Simulation summary

formula  space group  case  functional  remark  result  observed
Ir2NiSi6  No. 139  -  PET-OMat-S (machine-learned potential)  -  cell volume per atom 15 A^3/atom  -
KBe2BO3F2  No. 155  -1.6% uniaxial strain parallel to [11-20]  HSE06@PBE  -  theoretical energy gap 8.0 eV  unstrained KBe2BO3F2 (R32): optical gap = 9.7 eV (7 K, lowest)
CuInI4  No. 164  (0001)-plane biaxial strain: +2.4%  DFT (LDA)  -  DOS near E_F (about ±0.4 eV) 0.784 states/eV per atom; strain energy E_s 5.734 meV/atom; half-trace of the in-plane stress tensor (compression negative) 1.207 GPa  -
ordered Sn0.5Ge0.5STe  No. 6  -  rVV10  doubtful: it includes the strain energy of another functional's geometry  formation enthalpy -0.1 eV/atom  -
ordered MoSe1.5Te0.5  No. 156  (0001)-plane biaxial strain: -2.25%  GW (G₀W₀@PBE)  -  theoretical minimum direct band gap 1.480 eV  MoSe1.5Te0.5 (alloy, P63/mmc): optical gap = 1.42 eV (1 layer, photoluminescence peak)
Sn5Ge2Si5  No. 25  -  PET-MAD-S 1.6 (machine-learned potential)  -  cell volume per atom 26 A^3/atom  -
cubic perovskite GeTiO3  -  -  DFT-PBE  doubtful  harmonic mean of the directional hole effective masses 1.504 m₀  -
LiLaTiNbO6  F-43m  -  DFT-PBEsol  -  cell volume per atom 12 A^3/atom  -